Simulation summary

Cs2NaTiF6 (Fm-3m)
functional: HSE06 hybrid DFT
largest atomic spin magnetic moment: 0.905 μB

MnGeCl$_{4}$ (C2/m)
functional: r2SCAN meta-GGA
largest atomic spin magnetic moment: 4.566 μB

CuTa$_{2}$O$_{6}$ (Imm2)
functional: r2SCAN+rVV10
largest atomic spin magnetic moment: 0.667 μB

VMn3Te8, neutral V-on-Mn antisite in a sheet, 36-atom cell
functional: GGA-PBEsol
largest atomic spin magnetic moment: 2.839 μB

CsVI$_{3}$ (P6$_{3}$/mmc)
functional: GGA-PBEsol
remark: not the ground state
largest atomic spin magnetic moment: 2.699 μB
measured: ordered moment = 1.6 μB (CsNiCl3 type, for V, extrapolated to 0 K)

Cs$_{2}$Mn$_{3}$Se$_{4}$ (Ibam)
functional: vdW-DF2
remark: not the ground state
largest atomic spin magnetic moment: 4.274 μB

(11$\bar{2}$0)-oriented RbMgCrF$_{6}$ surface (P312), 7.8 Å thick film
functional: HSE06 hybrid DFT
largest atomic spin magnetic moment: 2.584 μB

Sr$_{3}$CuPtO$_{6}$ (C2/c)
functional: r2SCAN+rVV10
remark: not the ground state
largest atomic spin magnetic moment: 0.634 μB

ScRhZn$_{4}$ (F$\bar{4}$3m), neutral V$_{Rh}$ center, supercell of 24 atoms
functional: r2SCAN meta-GGA
largest atomic spin magnetic moment: 0.091 μB

KMnCO$_{3}$F (P$\bar{6}$c2)
functional: r2SCAN meta-GGA
remark: not the ground state
largest atomic spin magnetic moment: 4.369 μB

ZnSnGe$_{2}$O$_{7}$ (C2), neutral Zn$_{Ge}$ center, supercell of 33 atoms
functional: r2SCAN meta-GGA
remark: doubtful: the run may have ended in a false, metastable or unconverged electronic or spin state
largest atomic spin magnetic moment: 0.334 μB

V2Ti2O7 (P-1)
functional: HSEsol
remark: doubtful: the run may have ended in a false, metastable or unconverged electronic or spin state
largest atomic spin magnetic moment: 1.960 μB

Na$_{2}$IrF$_{6}$ (P$\bar{3}$1m)
functional: TM
largest atomic spin magnetic moment: 0.730 μB

In$_{2}$Si$_{2}$O$_{7}$ (C2/m), W$_{In}$ center, sublattice concentration 1/6
functional: HSE06 hybrid DFT
remark: doubtful: two programs disagree under PBEsol
largest atomic spin magnetic moment: 1.722 μB

Fr$_{4}$IrO$_{4}$ (C2/m)
functional: mBEEF
remark: not the ground state
largest atomic spin magnetic moment: 1.622 μB

(010)-oriented Nb$_{2}$TiVO$_{8}$ surface (Cmmm), 10.0 Å thick film
functional: HSE06 hybrid DFT
largest atomic spin magnetic moment: 1.847 μB

(110)-oriented NiAlS$_{2}$ surface (I$\bar{4}$2d), 7.3 Å thick film
functional: r2SCAN meta-GGA
largest atomic spin magnetic moment: 0.999 μB

CsCrP$_{2}$S$_{7}$ (C2)
functional: PBEsol+U
largest atomic spin magnetic moment: 3.148 μB

(100)-oriented CrBO$_{4}$ surface (I$\bar{4}$), 4.6 Å thick film
functional: WC
largest atomic spin magnetic moment: 0.951 μB

SrRuFeO$_{6}$ (P312)
functional: GGA-PBEsol
remark: doubtful
largest atomic spin magnetic moment: 1.721 μB

MnSn$_{2}$O$_{2}$Cl$_{2}$ (C2/m), ultrathin sheet, layer count 1
functional: r2SCAN meta-GGA
remark: not the ground state
largest atomic spin magnetic moment: 4.300 μB

MgAl$_{10}$O$_{16}$ (R3m), N$_{O}$ center (site 1 of 8), sublattice concentration 1/16
functional: r2SCAN meta-GGA
remark: doubtful
largest atomic spin magnetic moment: 0.490 μB

CaMgV4O10 (Amm2)
functional: r2SCAN+D3(BJ)
largest atomic spin magnetic moment: 0.784 μB

Ca2MnWO6 (P21/c)
functional: r2SCAN meta-GGA
remark: not the ground state
largest atomic spin magnetic moment: 4.285 μB
measured: ordered moment = 4.91 μB (for Mn, 1.9 K, neutron powder diffraction)

(110)-oriented CrMn$_{2}$Si surface (P4/mmm), 3.9 Å thick film
functional: PBEsol+SOC
remark: doubtful
largest atomic spin magnetic moment: 1.954 μB
largest single-atom μ$_{orb}$ (magnitude): 0.019 μB

(0001)-oriented CmCl$_{3}$ surface (P6$_{3}$/m), 10.3 Å thick film
functional: PBEsol+U
largest atomic spin magnetic moment: 6.807 μB

CoCuF6 (C2/m)
functional: r2SCAN+rVV10
largest atomic spin magnetic moment: 3.226 μB

Cs$_{2}$Mn$_{3}$Te$_{4}$ (Ibam)
functional: MS-PBEl
remark: not the ground state
largest atomic spin magnetic moment: 4.435 μB

VNCl$_{4}$ (P$\bar{1}$), O$_{N}$ center, sublattice concentration 1/6
functional: r2SCAN+rVV10
remark: doubtful: differences from other cells or methods may come from unequal k-meshes, smearings or other settings
largest atomic spin magnetic moment: 0.840 μB

paratellurite (TeO$_{2}$), W$_{Te}$ center, sublattice concentration 1/8
functional: r2SCAN meta-GGA
remark: doubtful: differences from other cells or methods may come from unequal k-meshes, smearings or other settings
largest atomic spin magnetic moment: 0.999 μB

CaTiF$_{5}$ (C2/c)
functional: GGA-PBEsol
largest atomic spin magnetic moment: 0.730 μB

K$_{2}$CuNiF$_{6}$ (I4/mmm)
functional: r2SCAN meta-GGA
largest atomic spin magnetic moment: 1.760 μB